Experiment gives BN (P63mc) a formation enthalpy of -262 kJ/mol (w-BN (wurtzitic), 298 K, derived from measured w-BN to h-BN transformation enthalpy, differential scanning calorimetry). Within PET-MAD-S 1.6 (machine-learned potential), w-BN (P63mc) is found to have a formation energy of -1.3 eV/atom.

WRuN2 (P3m1) was studied in DFT-PBEsol, where its formation energy equals 0.1 eV/atom.

CoCrGe2 (P21) was studied in DFT-PBEsol (remark: doubtful: it includes the strain energy of another functional's geometry), where its formation energy equals -0.1 eV/atom.

Within rev-vdW-DF2, Ca2GaSn (Amm2) is found to have a formation energy of -0.6 eV/atom.

Within DFT (LDA), NbTa3Si4 (Pmm2) is found to have a formation energy of -0.4 eV/atom.

Ga5P2As2Sb (Imm2) was studied in DFT-PBEsol, where its formation energy equals -0.3 eV/atom.

NbNF (Cmmm) was studied in DFT-r2SCAN (remark: doubtful: it includes the strain energy of another functional's geometry), where its formation energy equals -1.6 eV/atom.

Within PET-OMat-S (machine-learned potential), TiMg (Pm-3m) is found to have a formation energy of 0.2 eV/atom.

Ca4SnBi (P4mm) was studied in DFT-r2SCAN, where its formation energy equals -0.7 eV/atom.

AuBiOSe (R3m) was studied in MACE-MPA-0 (machine-learned potential), where its formation energy equals -0.3 eV/atom.

When HfTiO4 (orthorhombic alpha-PbO2 type, disordered, Pbcn) is measured, the formation enthalpy is -2034 kJ/mol (powder, 298 K, oxide-melt solution calorimetry with tabulated oxide enthalpies). HfTiO4 (P-4m2) was studied in revPBE, where its formation energy equals -3.0 eV/atom.

MgCdSn2O4 (P4mm) was studied in rev-vdW-DF2, where its formation energy equals -1.5 eV/atom.

Li2ZnSnS4 (I-42m) was studied in DFT-PBE, where its formation energy equals -0.9 eV/atom.

In the lab, ZnS (phase not stated) shows a formation enthalpy of -206 kJ/mol (298 K). Within PBE+D3(BJ), 4H-ZnS (P63mc) (input structure: variant 2 in space group P63mc) (remark: doubtful: it includes the strain energy of another functional's geometry) is found to have a formation energy of -0.9 eV/atom.

SnCdO2 (Cmc21) was studied in MACE-MPA-0 (machine-learned potential) (remark: doubtful: it includes the strain energy of another functional's geometry), where its formation energy equals -1.2 eV/atom.

ZnWO3 (R-3c) was studied in DFT-PBEsol, where its formation energy equals -1.6 eV/atom.